| compound | symmetry | system | expt. | method | remark | result |
|---|---|---|---|---|---|---|
| tetragonal Ni₃Al₅ | P4/mmm | substitutional Au impurity at the Ni site (Au(Ni)) (site 2 of 3), 8.33% Au-doped | - | DFT-PBEsol | - | near-Fermi-level density of states (DOS, window half-width ≈ 0.4 eV) 0.354 states/eV per atom |
| orthorhombic Ti₂Al₂CN | Imm2 | (010) surface plane, 4.2 Å thick layer | - | DFT-PBE | - | work function φ 3.74 eV |
| indium mononitride (InN) | - | (10-10) surface plane, 12.2 Å thick layer | bulk InN (P63mc): band gap = 0.7 eV (photoluminescence) | DFT-PBE | - | computed bandgap energy 0.19 eV |
| hexagonal SrCuSb | P6₃/mmc | (11-20) surface plane, 8.9 Å thick layer | - | DFT-PBEsol | - | CBM depth below vacuum 2.90 eV |
| monoclinic In₆As₅Sb | Cm | - | - | DFT-PBEsol | - | smallest interatomic separation 2.621 Å |
| VSi2 | - | (001) film, about 10 Å thick, with Hf for the outermost V | - | RPBE | - | near-Fermi-level density of states (DOS, window half-width ≈ 0.2 eV) 0.598 states/eV per atom |
| orthorhombic V₂HfTa₂C₅ | Imm2 | - | - | DFT-PBE | - | near-Fermi-level density of states (DOS, window half-width ≈ 0.2 eV) 0.427 states/eV per atom |
| rhombohedral PtHg₂GaPb₂ | R-3m | (11-20) surface plane, 4.7 Å thick layer | - | DFT-r2SCAN | doubtful: it includes the strain energy of another functional's geometry | surface energy 0.41 J/m2 |
| rhombohedral Si₂CGe | R3m | (11-20) surface plane, 5.0 Å thick layer | - | DFT-PBE | doubtful: it includes the strain energy of another functional's geometry | surface energy 0.56 J/m2 |
| orthorhombic MoCrO₄ | Cmmm | (100) surface plane, 13.0 Å thick layer | - | DFT-PBE | not the ground state | computed bandgap energy 0.00 eV |
| W₂Mo₂S₅Se₃ | - | substitutional I impurity at the Se site (I(Se)) (site 2 of 3) in a sheet, 11.1% I-doped | - | DFT (LDA) | - | total spin magnetic moment of the cell 1 μB; maximum atom-resolved spin moment 0.501 μB |
| monoclinic ordered Si₀.₅Ge₀.₅O₂ | P2₁ | (100) surface plane, 4.4 Å thick layer | - | vdW-DF | - | CBM depth below vacuum 4.26 eV |
| α-MnTe | P63/mmc | - | ordered moment = 5 μB (NiAs type, for Mn) | DFT-PBE | not the ground state | near-Fermi-level density of states (DOS, window half-width ≈ 0.2 eV) 0.661 states/eV per atom; mean magnitude of the group velocity on the Fermi surface 4.313 10⁵ m/s; degree of spin polarisation around EF -6.55 %; maximum atom-resolved spin moment 3.830 μB |
| trigonal TiSi₃C₄ | P3m1 | - | - | DFT-PBEsol | - | lattice parameter a 3.135 Å; length of lattice vector c 10.31 Å |
| Mo2AsP | Pmc21 | (010) surface, 6.4 Å film | - | PET-MAD-S 1.6 (machine-learned potential) | - | surface energy 2.33 J/m2 |
| SnGeO4 | Pmn21 | (100) surface, 7.7 Å film | - | DFT-PBE | - | surface energy 1.63 J/m2 |
| trigonal Ga₆P₂AsSb₃ | P3m1 | neutral Ga vacancy (V(Ga)) (site 6 of 6), 36-atom simulation cell | - | DFT-PBEsol | - | average outward movement of the atoms coordinating the defect site -0.486 Å; maximum host-atom displacement 2.019 Å |
| trigonal ordered Ga₀.₅In₀.₅Sb | P3m1 | substitutional Si impurity at the Ga site (Si(Ga)), 25% Si-doped | - | DFT (LDA) | - | near-Fermi-level density of states (DOS, window half-width ≈ 0.4 eV) 0.198 states/eV per atom |
| orthorhombic PdNiGeSi | Pmn2₁ | (100) surface plane, 5.2 Å thick layer | - | DFT-PBEsol | - | surface energy 1.56 J/m2 |
| aluminium nitride (AlN) | - | (11-20) surface plane, 9.4 Å thick layer | - | DFT-PBE | - | surface energy 2.22 J/m2 |
| orthorhombic Ti₂VMoSi₈ | C222 | - | - | DFT-PBEsol | - | V/N 13.3 A^3/atom |
| AlTaN2O | Cc | (010) surface, 9.2 Å film | - | DFT-r2SCAN | - | CBM depth below vacuum 3.48 eV |
| OsO2 | P42/mnm | V substituting for Os, 1 in 8 | - | revPBE | - | near-Fermi-level density of states (DOS, window half-width ≈ 0.4 eV) 0.714 states/eV per atom |
| trigonal TiMoS₂Se₂ | P3m1 | substitutional As impurity at the S site (As(S)) (next to 3 Mo), 25% As-doped | - | r2SCAN+D3(BJ) | - | near-Fermi-level density of states (DOS, window half-width ≈ 0.4 eV) 0.451 states/eV per atom |
| Ga4P3N | P3m1 | - | - | PET-OMAD-S (machine-learned potential) | - | heat of formation -0.28 eV per atom |
| Na3LiH4 | Pm-3m | - | - | PBEsol+D3(BJ) | - | bulk modulus B0 30 GPa |
| rhombohedral sodium bismuth tetrafluoride (NaBiF₄) | R-3m | (11-20) surface plane, 8.2 Å thick layer | - | DFT-PBE | - | ionization potential (IP) 6.64 eV |
| cubic MgCdIn₄O₈ | F-43m | neutral O vacancy (V(O)) (next to 3 In and 1 Mg), 28-atom simulation cell | - | DFT-PBEsol | - | average outward movement of the atoms coordinating the defect site 0.062 Å; maximum host-atom displacement 0.407 Å |
| orthorhombic Pb₂CdAs₂ | Cmc2₁ | (100) surface plane, 6.7 Å thick layer | - | DFT-PBEsol | - | CBM depth below vacuum 3.79 eV |
| alpha-Ti | P63/mmc | (0001) surface, 4.6 Å film | Ti (P63/mmc): mean surface energy = 1.7 J/m² | PET-MAD-S 1.6 (machine-learned potential) | - | surface energy 2.15 J/m2 |
| triclinic ordered AlAs₀.₅Sb₀.₅ | P1 | neutral Al vacancy (V(Al)) (site 5 of 6), 24-atom simulation cell | - | LAK | - | computed largest Eg near the Fermi energy 0.864 eV; computed electronic gap between occupied and empty levels 0.000 eV |
| BaAl4 | I4/mmm | under +1.5% of biaxial strain in the (001) plane | - | DFT-PBE | - | near-Fermi-level density of states (DOS, window half-width ≈ 0.4 eV) 0.285 states/eV per atom |